With LDA, we obtain for BaLa2TiO6 in R32 a calculated minimum direct band gap of 2.125 eV.
Calculations on Ta₃Ti₂HfN₆ in Pmm2 (-0.75% strain applied along the [001] axis) with PBE yield a longest center-to-vertex distance in the Ti coordination polyhedron of 2.256 Å and a mean transverse strain ε_trans of 0.241 %.
Calculations on MoTaCN in P3m1 (strained +3.6% in shear between [0001] and [1-100]) with PBEsol yield a D(E) averaged from about 0.2 eV below to about 0.2 eV above E_F of 0.257 states/eV per atom, an avg. Fermi velocity v_F of 3.613 10⁵ m/s, a total energy per atom referenced to zero strain of 11.47 meV/atom and a tangential stress of 9.729 GPa.
Measurements on LaSi (Pnma) find a volume of 25.16 Å³/atom (diffraction). Calculations on LaSi (lanthanum monosilicide) in Cmcm with PBEsol yield a volume per atom of 24.7 Å³/atom.
Calculations on SnZrBa₂O₆ in Fm-3m with SevenNet-l3i5 (machine-learned potential) yield a volume per atom of 15.0 Å³/atom.
With PBEsol, we obtain for InGa3O6 in Cm (+2% biaxial strain in the (010) plane) a unit-cell edge length a of 12.85 Å, a unit cell dimension b of 3.103 Å, a cell parameter along the c axis of 6.060 Å, a crystal density of 5.922 g/cm^3, a mean distance to the closest neighbouring atom of 1.901 Å and a shortest In nearest-neighbour distance of 2.116 Å.
With Tersoff (force field), we obtain for Ge₅Si₃ in P3m1 a volume per atom of 21.6 Å³/atom.
Calculations on Mg3Au3GaSb in R3m with MACE-MPA-0 (machine-learned potential) yield a lowest optical phonon frequency at Γ (imaginary shown as negative) of 14.90 1/cm.
Calculations on Li7Mn4IrO12 in C2 with r2SCAN yield an effective mass of electrons of 2.40 m0.
Calculations on SiSn in P-3m1 with MS2 yield a volume per atom of 26.3 Å³/atom.
Calculations on SnGe₄SeTe₄ in R3m with rev-vdW-DF2 yield a heat of formation of -0.17 eV/atom.
With PW91, we obtain for BAlAsSb in R3m a calculated minimum direct band gap of 1.183 eV.
With rVV10, we obtain for SnCo₄Mn₂Sb in R-3m (constrained to the Mn₂Co₄GeSb lattice) a D(E) averaged from about 0.2 eV below to about 0.2 eV above E_F of 0.262 states/eV per atom, a spin polarization around the Fermi energy of 84.99 % and a highest spin moment of any atom of 3.222 μ_B.
With PBE, we obtain for GaInNAs in R3m (-2% biaxial strain parallel to (0001)) a unit-cell edge length a of 3.736 Å, a cell parameter along the c axis of 18.98 Å, a crystal density of 5.937 g/cm^3, a mean distance to the closest neighbouring atom of 2.143 Å, a shortest As nearest-neighbour distance of 2.393 Å and a longest center-to-vertex distance in the As coordination polyhedron of 2.670 Å.
With PET-OMat-S (machine-learned potential), we obtain for Pb2SnTiS6 in Amm2 (remark: without LO-TO splitting) an ω_max(Γ) of 429 1/cm.
With PBE, we obtain for In2AlP2Sb in I-4m2 (on the lattice of In2AlAs2Sb) (remark: without LO-TO splitting) an ω_max(Γ) of 338 1/cm.
With PBE, we obtain for W₂ZnMgO₈ in P2 a volume per atom of 11.3 Å³/atom.
With PBE+D3(BJ), we obtain for WSSe in P3m1 (+0.8% biaxial strain parallel to (0001)) a volume per atom of 18.8 Å³/atom.
With PBE0, we obtain for CuPt-ordered In₂PAs (+1% uniaxial deformation along [0001], cell otherwise fixed) a calculated minimum direct band gap of 1.163 eV.
Calculations on CuW₃ in Cmmm (P = 4.5 GPa) with r2SCAN yield a volume per atom of 14.8 Å³/atom.
With PBEsol, we obtain for Ca2ZrTiO6 in Amm2 a crystal density of 4.056 g/cm^3, a mean distance to the closest neighbouring atom of 2.002 Å, a unit-cell edge length a of 3.904 Å, a unit cell dimension b of 7.828 Å, a cell parameter along the c axis of 8.448 Å and a shortest distance between titanium and a neighbouring atom of 1.780 Å.
Calculations on In3GaN3As in Amm2 (+1.5% shear strain between [001] and [100]) with revPBE+D3(BJ) yield a total energy per atom referenced to zero strain of 0.614 meV/atom and a tangential stress of 0.756 GPa.
Calculations on MoWTaN₃ in R3 (+1.5% biaxial strain parallel to (0001)) with PBE yield a volume per atom of 10.7 Å³/atom.
When GaN (P63mc) is measured, the static permittivity is 8.9 (300 K). With PBEsol, we obtain for wurtzite gallium(III) nitride a static ε_r of 10.4.